DFT results

According to HSE06+D3(BJ), C38H40Cl6N6O2S2 (P-1, no. 2) (2 GPa) (remark: doubtful: the cell isn't fully relaxed) has a volume of 9.5 Å³ per atom. When C38H40Cl6N6O2S2 (P-1) at ambient pressure is measured, the volume is 11.05 Å³/atom (173 K, diffraction).
According to HSE06, CaPdBN (P4/nmm, no. 129) ((110) biaxial strain, ε = +1%) has a volume of 13.8 Å³ per atom.
At the PBEsol level, Sc3CoGaAl2SnGe (Ima2) shows a calculated band gap of 0.00 eV.
At the r2SCAN level, Sr2Ca2AsBiO (I4mm, no. 107) ((110) biaxial strain, ε = +1.5%) shows a strain normal to the (110) plane of -0.526 %.
At the MACE-MPA-0 (machine-learned potential) level, AgAlZrTe4 (I-4) shows a formation energy of -0.43 eV per atom.
At the r2SCAN level, Ba2IrO4 (I4/mmm, no. 139) ((001) biaxial strain, ε = -1%) shows a volume of 15.2 Å³ per atom.
At the MACE-MPA-0 (machine-learned potential) level, MnNi2In3 (P4/mmm, no. 123) shows a volume of 16.4 Å³ per atom.
According to PBEsol, YPd5Se (P4/mmm, no. 123) (+3% axial strain in the [001] direction) has a reflectance at 589 nm of 55.20 %, a refractive index at 589 nm of 3.451, an extinction coefficient at 589 nm of 3.317, a refractive index at 193 nm of 1.347 and an extinction coefficient at 193 nm of 1.694.